DFT results

When B2 ruthenium monoaluminide (at 10 GPa) is calculated with DFT-PBE, the mean atomic volume is 13.0 Å³ per atom. Experimentally, RuAl (Pm-3m) at ambient pressure has a volume of 13.39 Å³/atom (diffraction).
When zinc-blende boron monophosphide (+2.4% biaxial strain in the (001) plane) is calculated with GFN1-xTB (tight binding), the mean atomic volume is 12.4 Å³ per atom. When unstrained BP (F-43m) is measured, the volume is 11.77 Å³/atom (diffraction).
When TiNbCN (P3m1) is calculated with DFT-r2SCAN, the mean atomic volume is 10.7 Å³ per atom.
We ran PET-OMAD-S (machine-learned potential) on ZrRuSb (F-43m) and found that its mean atomic volume is 20.5 Å³ per atom.
We ran LAK on BaAgSF (P4/nmm) and found that its mean atomic volume is 22.1 Å³ per atom.
We ran SevenNet-l3i5 (machine-learned potential) on Ca<sub>3</sub>SiN (Pm-3m) and found that its mean atomic volume is 22.3 Å³ per atom.
When ScGaN2 (P3m1) (+2% biaxial strain in the (0001) plane) is calculated with DFT-r2SCAN, the mean atomic volume is 13.2 Å³ per atom.
When A15 Ta3Au (Pm-3n) is calculated with SCAN, the mean atomic volume is 17.2 Å³ per atom. Measurements on it find a volume of 17.78 Å³/atom (diffraction).
When B1 lead monosulfide (at 1.5 GPa) is calculated with SevenNet-0 (machine-learned potential), the mean atomic volume is 26.4 Å³ per atom. Measurements on PbS (Fm-3m) at ambient pressure find a volume of 25.86 Å³/atom (120 K, diffraction).
We ran revPBE on L12 ZrIr<sub>3</sub> and found that its mean atomic volume is 15.9 Å³ per atom. In experiments on it, the volume is 15.29 Å³/atom (diffraction).
We ran DFT-PBE on LiAg (P4/mmm) (1 + 1 superlattice) and found that its mean atomic volume is 16.0 Å³ per atom. As measured, LiAg (Pm-3m) has a volume of 15.90 Å³/atom (diffraction).
We ran DFT-PBE on Hf<sub>2</sub>Ge (I4/mcm) and found that its mean atomic volume is 19.6 Å³ per atom.
When w-indium mononitride is calculated with TPSS, the mean atomic volume is 16.0 Å³ per atom. In experiments on it, the volume is 15.39 Å³/atom (diffraction).
We ran PET-OMat-S (machine-learned potential) on antiperovskite Ni<sub>3</sub>InN and found that its mean atomic volume is 11.6 Å³ per atom.
We ran DFT-PBEsol on rock-salt SrO (Fm-3m) and found that its mean atomic volume is 16.9 Å³ per atom. In the lab, it shows a volume of 14.99 Å³/atom (diffraction).
When InGaN<sub>2</sub> (P3m1) (-1.2% biaxial strain in the (0001) plane) is calculated with GFN1-xTB (tight binding), the mean atomic volume is 14.7 Å³ per atom.
We ran DFT-PBEsol on Sr2CaN2 (I4/mmm) and found that its mean atomic volume is 21.6 Å³ per atom.
We ran RPBE+D3 on zinc-blende aluminium arsenide and found that its mean atomic volume is 23.2 Å³ per atom. Experiment gives it a volume of 22.67 Å³/atom (diffraction).
We ran PET-OMAD-S (machine-learned potential) on epsilon-diindium trisulfide and found that its mean atomic volume is 22.0 Å³ per atom. Measurements on it find a volume of 21.83 Å³/atom (diffraction).
We ran PET-OMAD-S (machine-learned potential) on HfAl<sub>3</sub> (hafnium trialuminide) (Fmmm) and found that its mean atomic volume is 16.9 Å³ per atom.
We ran DFT-r2SCAN on alpha-CsCl (Pm-3m) (at 6 GPa) and found that its mean atomic volume is 29.1 Å³ per atom. Experimentally, CsCl (Pm-3m) at ambient pressure has a volume of 34.84 Å³/atom (diffraction).
We ran DFT-r2SCAN on CdZnSe<sub>2</sub> (R3m) and found that its mean atomic volume is 25.7 Å³ per atom.
We ran DFT-PBEsol on AlBP<sub>2</sub> (P-4m2) (-1% uniaxial strain along [100]) and found that its mean atomic volume is 15.6 Å³ per atom.
We ran DFT-r2SCAN on NiAs-type PtSn (P6<sub>3</sub>/mmc) and found that its mean atomic volume is 20.3 Å³ per atom. In experiments on it, the volume is 19.91 Å³/atom (diffraction).